Calculated properties

- Zn2BiBr [R-3m]: rSCAN near-Fermi-level density of states (DOS, window half-width ≈ 0.2 eV) 0.275 states/eV per atom, average electron speed at the Fermi level 8.475 10⁵ m/s
- GeSnO4 [P21]: PBE average volume per atom 19.7 A^3/atom
- Li2TaAsO6 [R3, no. 146]: TPSS hole effective mass mh* harmonically averaged over directions 2.333 m_0
- Ge7Si9 [Pm, no. 6]: PBEsol minimum first-shell coordination distance d_min of Ge 2.392 Å, longest Ge bond length in the first coordination shell 2.460 Å
- CoPd [P-3m1, no. 164]: PBE intraband plasma frequency ωp (E ∥ c) 5.007 eV, product of resistivity and electron mean free path, averaged over directions 7.774 10⁻¹⁶ Ω m², resistivity–mean free path product in the basal plane 6.659 10⁻¹⁶ Ω m², ρ × λ parallel to the c axis 11.68 10⁻¹⁶ Ω m²
- δ-TiH2 [Fm-3m]: LDA average volume per atom 6.8 A^3/atom [experiment: volume = 7.42 Å³/atom (diffraction)]
- hexagonal-diamond Ge, (10-10) in-plane biaxial strain of -1.6%: LDA average volume per atom 22.2 A^3/atom [experiment: unstrained Ge (Fd-3m): volume = 22.63 Å³/atom (diffraction)]
- Ba3Re2NiO9 [P6_3/mmc, no. 194]: PBE+U net magnetization 0.27 μ_B/atom
- sinoite (Si2N2O): PBEsol calculated density 2.784 g/cm^3, mean NN distance 1.667 Å, a 8.910 Å, b-axis length 5.516 Å, lattice constant c 4.864 Å, ⟨dNN⟩ (Si site, 4-fold coordination) 1.704 Å [experiment: density = 2.84 g/cm³ (sinoite), a = 8.843, b = 5.473, c = 4.835 Å (on the paper's own axes)]
- Mg4SnS3Te2 [I4mm]: LDA formation enthalpy -1.01 eV atom⁻¹
- RbAuBr4 [P2_1/c, no. 14]: PET-OMat-S (machine-learned potential) average volume per atom 37.6 A^3/atom [experiment: volume = 33.87 Å³/atom (diffraction)]
- 15R-ZnS [R3m]: r²SCAN average volume per atom 19.5 A^3/atom [experiment: volume = 19.85 Å³/atom (15-layer polytype, diffraction)]
- SiGe3 [P3m1, no. 156]: Tersoff (force field) average volume per atom 21.9 A^3/atom
- rutile MgF2, (001) in-plane biaxial strain of -2.4%: PBEsol a 4.514 Å, lattice constant c 3.106 Å, calculated density 3.268 g/cm^3, mean NN distance 1.941 Å, minimum first-shell coordination distance d_min of Mg 1.941 Å, longest Mg bond length in the first coordination shell 1.995 Å [experiment: unstrained MgF2 (P42/mnm): density = 3.18 g/cm³ (Irtran-1); unstrained MgF2 (sellaite, rutile type, P42/mnm): a = 4.621, c = 3.05 Å (291 K, X-ray diffraction)]
- Sn2Si4C3Ge3 [P3m1], at 2 GPa: rev-vdW-DF2 volumetric strain -2.638 %
- CuPt-ordered In2AsSb, (11-20) in-plane biaxial strain of +1.6%: PBEsol a 4.502 Å, lattice constant c 22.23 Å, calculated density 5.519 g/cm^3, mean NN distance 2.704 Å, minimum first-shell coordination distance d_min of As 2.661 Å, longest As bond length in the first coordination shell 2.728 Å
- Sc3Al2InN6 [P-1, no. 2], ordered P-1 structure with 43% unlike-atom pairs: PBE0 computed energy gap 3.32 eV
- Na3OCl [Pm-3m, no. 221], (111) in-plane biaxial strain of +2%: LDA average volume per atom 17.3 A^3/atom [experiment: unstrained Na3OCl (Pm-3m): volume = 18.18 Å³/atom (diffraction)]
- NiBi2HfO6 [R3, no. 146]: PBEsol calculated density 9.559 g/cm^3, mean NN distance 2.105 Å, a 5.670 Å
- In2Ga2P3As [R3m, no. 160]: r²SCAN computed energy gap 0.62 eV
- Ca3V2O7 [Cmc2_1, no. 36]: r²SCAN maximum site-projected spin moment 0.900 Bohr magnetons
- Zr4PtZn [C2/m, no. 12], uniaxially strained by +1% along [100]: PBEsol a 11.43 Å, b-axis length 3.297 Å, lattice constant c 6.503 Å, calculated density 8.828 g/cm^3, mean NN distance 2.871 Å, minimum first-shell coordination distance d_min of Zr 2.860 Å
- ScLuTi2O6 [P-3m1, no. 164], (10-10)-plane biaxial strain: +2.4%, cell clamped out of plane: SevenNet-l3i5 (machine-learned potential) energy relative to the unstrained structure 16.08 meV atom⁻¹, ⟨σ∥⟩ (tension positive) 8.382 GPa
- NbAs [I4_1md, no. 109]: PBEsol average volume per atom 17.1 A^3/atom [experiment: volume = 17.39 Å³/atom (diffraction)]